DFT results

MACE-MPA-0 (machine-learned potential) predicts that Ti8CN3 in C222 has a heat of formation of -1.2 eV per atom.
PW91 gives the (100) α-cristobalite SiO2 surface (7.6-Å-thick slab) an ionisation energy of 8.1 eV. Experimentally, SiO2 (amorphous) has an ionisation energy of 9.4 eV.
PBEsol predicts that a film, in (111) orientation, of Ir (t ≈ 11 Å, outermost Ir atoms replaced with Rh) has a near-Fermi-level density of states (DOS, window half-width ≈ 0.2 eV) of 1.328 states/eV per atom.
r2SCAN gives a neutral titanium monovacancy in HfTiNb2N4 (hafnium titanium niobium nitride) in Pmm2 (relative to the pure elements, supercell of 32 atoms) (remark: doubtful: it includes the strain energy of another functional's geometry) a formation energy E_f of 3.8 eV.
HSE06@PBE gives the (010) ordered Ge0.5Si0.5O2 surface in P21/c (4.3-Å-thick slab) an ionisation energy of 10.0 eV.
HSE06@PBE predicts that the (11-20) wurtzite ZnS surface (7.7-Å-thick slab) has a calculated band gap of 3.8 eV. Experiment gives bulk ZnS (2H, P63mc) a band gap of 3.91 eV (2 K, gap at Gamma).
PBE0@PBE predicts that a 2D form of InGaSSe in R3m (2 ML) has a calculated band gap of 2.6 eV.
HSE06 gives ScCrFeCoO6 in R3 a maximum local spin moment of 3.999 μB.
PBE+D3(BJ) gives a 2D form of Bi2Sb2S3Te3 in C2/m (1L nanosheet) a calculated band gap of 0.7 eV.
HSE06@PBE predicts that a neutral tellurium monovacancy (site 4 of 4) in ordered W0.25Mo0.75Te2 in P-6m2 (36-atom host supercell) has a calculated maximum gap around the Fermi energy of 0.963 eV, a calculated energy of the lowest unoccupied state relative to the highest occupied state of 0.963 eV, a net spin magnetisation per cell of 2 μB and a maximum local spin moment of 0.605 μB.
PW91 gives the Ag-Al compound AgAl in R-3m a mean atomic volume of 17 A^3/atom. In experiments on AgAl (R-3m), the volume is 17.18 Å³/atom (diffraction).
SevenNet-l3i5 (machine-learned potential) predicts that the (0001) α-quartz GeO2 surface (11.5-Å-thick slab) has a γ_surf of 0.4 J m-2.
PBE predicts that TiGeSi in F222 has a cell parameter a of 4.939 Å, a unit-cell parameter b of 8.462 Å, a lattice parameter c of 8.697 Å, a density ρ of 5.431 g cm⁻³, a mean nearest-neighbor separation of 2.597 Å and a minimum atomic pair distance r_min of 2.596 Å.
r2SCAN gives the (001) orthorhombic PtSi surface in Pnma (5.9-Å-thick slab) a γ_surf of 1.6 J m-2.
revPBE gives a neutral native nitrogen interstitial in beta-Si3N4 (28-atom cell, Si-rich growth conditions) (remark: doubtful: it includes the strain energy of another functional's geometry) a formation energy E_f of 7.1 eV.
PBE gives W2TeCrO12 in Pm an average distance d_avg from W to the 5 nearest atoms of 1.886 Å and an average distance d_avg from Te to the 5 nearest atoms of 1.921 Å.
vdW-DF-cx predicts that chromium on the niobium site in WNbS2Se2 in P3m1 (substituted fraction x = 1/4) has a near-Fermi-level density of states (DOS, window half-width ≈ 0.4 eV) of 0.309 states/eV per atom, a spin polarisation near the Fermi level of -27.10 %, a net spin magnetisation per cell of 1.774 μB and a maximum local spin moment of 1.446 μB.
HSE06 gives ordered SnS1.75Se0.25 in Pm a calculated maximum gap around the Fermi energy of 1.528 eV and a calculated energy of the lowest unoccupied state relative to the highest occupied state of 1.528 eV.
WC predicts that NaBi in P4/mmm has a calculated band gap of 0.0 eV. In experiments on it, the band gap is 0 eV (a metal, no gap).
PBEsol predicts that Cd2Mg5Hg3S8TeSe in Pm has a hole effective mass mh* harmonically averaged over directions of 0.298 m_0 and an alloy formation enthalpy from the Pm parent compounds Cd2Hg8S8TeSe and Cd2Mg8S8TeSe of 8.603 meV atom⁻¹.
GLLB-SC predicts that SnGe2SeTe2 in P3m1 has a hole effective mass mh* harmonically averaged over directions of 0.334 m_0.
PBEsol gives the (100) surface of Ga3AsSb2 in I-4m2 (8.4 Å film) a mean nearest-neighbor separation of 2.544 Å, a slab thickness between the outermost nuclei of 7.007 Å and a minimum atomic pair distance r_min of 2.428 Å.
LDA gives a 2D form of WSeTe in P63mc (3 ML) (remark: doubtful) an ionisation energy of 5.5 eV.
r2SCAN gives the Co-Ni-Cu compound Co3Ni4Cu in P3m1 a near-Fermi-level density of states (DOS, window half-width ≈ 0.4 eV) of 0.966 states/eV per atom, a spin polarisation near the Fermi level of -71.08 % and a maximum local spin moment of 1.901 μB.